Simulation summary

hexagonal yttrium disilicide by PBE -> E_f -0.54 eV atom⁻¹
Zr6CCl12 in R-3, rhombohedral by r²SCAN+rVV10 -> mean atomic volume 22.5 A^3/atom
Ca5HO4 in I4/m, (310) surface by r²SCAN+rVV10 -> γ_surf 0.51 J m⁻²
BaAgGe in Immm by PBE -> magnetic moment per atom 0.00 μ_B/atom
lithium tellurate in P2, monoclinic by r²SCAN -> E_f -1.66 eV atom⁻¹
lithium calcium silicate in I-42m, tetragonal by r²SCAN -> mean atomic volume 10.2 A^3/atom; vs measured: volume = 10.33 Å³/atom (diffraction)
CF-type monocalcium aluminate by r²SCAN -> optical dielectric constant calculated with r2SCAN 3.34
HfO2: monoclinic HfO2 with 1 C and 1 F added, and 3 O removed, in charge state −1, structure 7f0ef7 by our DFT code (PBEsol) -> energy relative to the initial configuration -0.76 eV
lead tetrafluoride in I4/mmm, tetragonal by HSE06 -> calculated band gap 3.91 eV
Rb2Sn2O3 in C2/m, monoclinic by r²SCAN -> magnetic moment per atom 0.00 μ_B/atom
BaZn2S3 in Cmcm, orthorhombic by r²SCAN -> mean atomic volume 23.8 A^3/atom
Tb2SnI2 in R-3m by vdW-DF3-opt2 -> exfoliation energy per unit area 14.7 meV/Å^2
Pb3(AsO4)2 in C2 by HSE06 -> calculated E_g^dir 4.78 eV
YBi2O2Cl5 in Cmcm, orthorhombic by HSE06+D3 -> calculated band gap 3.46 eV
ZnPoO3 in R3c by r²SCAN+D4 -> D_calc 8.25 g/cm^3, decomposition energy (negative if stable) 47 meV per atom
La2NiI in Pnma, orthorhombic by r²SCAN+rVV10 -> maximum on-site magnetic moment 0.09 μ_B, μ_0M_s 0.04 T, Fermi-level spin polarization magnitude 9 %
Al-doped 4H-SiC (10^18.1 cm⁻³) grown at 1600 °C with an anion share of 1 by HSE06 with charged-cell correction -> acceptor ionization energy E_A 0.213 eV
cubic BN doped with beryllium to a concentration of 10^19.5 cm⁻³ and grown at 1500 °C and anion share 1 by our DFT code (r²SCAN) -> log10 of the free hole concentration p in cm⁻³ 18.99, acceptor ionization energy E_A 0.174 eV, log₁₀ of the solubility C_sol in cm⁻³ 19.46, dopant supersaturation 0.0252 eV
H2P–Si(O)–Si–F dimers at −0.3% strain by VASP (PBE, half hole) -> ΔE_B(Si 2p) of the right atom 0.94 eV
HgZn2F6 in Pbcn, orthorhombic by r²SCAN+rVV10 -> D_calc 6.69 g/cm^3, decomposition energy (negative if stable) 15 meV per atom, energy of cohesion 3.30 eV atom⁻¹
Ni5CuSi2 in P4/mmm by PBE -> E_f -0.39 eV atom⁻¹
ThZnPN in R-3m, rhombohedral by r²SCAN -> calculated band gap 1.34 eV
ZnGaAlSe4 in I-4, tetragonal by HSE06 -> calculated band gap 2.80 eV
protactinium monocarbide in P6_3/mmc, hexagonal by r²SCAN+rVV10 -> mean atomic volume 18.9 A^3/atom
lithium complexed with oxygen in Ga32In4N36 by VASP (PBE+U) -> E_t − E_v 0.7875 eV, capture barrier for holes 0.0328 eV, temperature of the DLTS peak 321 K, radiative electron-capture coefficient C_n 0.126 10⁻¹³ cm³/s
orthorhombic dinickel silicide, (001) surface plane, no spin by r²SCAN -> γ_surf 2.23 J m⁻²
CsMoO3(OH) in P2_1/c, monoclinic by HSE06 -> E_f -1.83 eV atom⁻¹
Rb3WO4F in I4/mcm, tetragonal by PBEsol -> E_f -2.30 eV atom⁻¹
SrAuSi in I-4m2, tetragonal by r²SCAN -> mean atomic volume 24.4 A^3/atom
Pb5Cr2V2O16 in C2, monoclinic, (001) surface plane by HSE06, with the vacuum from r²SCAN+rVV10 -> HSE06 ionization potential 6.45 eV, E_vac − E_CBM (HSE06, most stable face) 3.15 eV
complex of tin and an adjacent fourfold-coordinated vacancy in Y2O3 with Δμ(O) set to −4 eV by VASP (PBEsol, Makov-Payne) -> trap depth of the first electron 2.68 eV, photoionization energy of the first trapped electron 3.95 eV
ordered Ga0.5Al1.5O3 in R3, rhombohedral by HSE06 -> calculated E_g^dir 6.91 eV; vs measured: Ga0.5Al1.5O3 (alloy, R-3c): band gap = 7.88 eV (film, XPS energy-loss onset)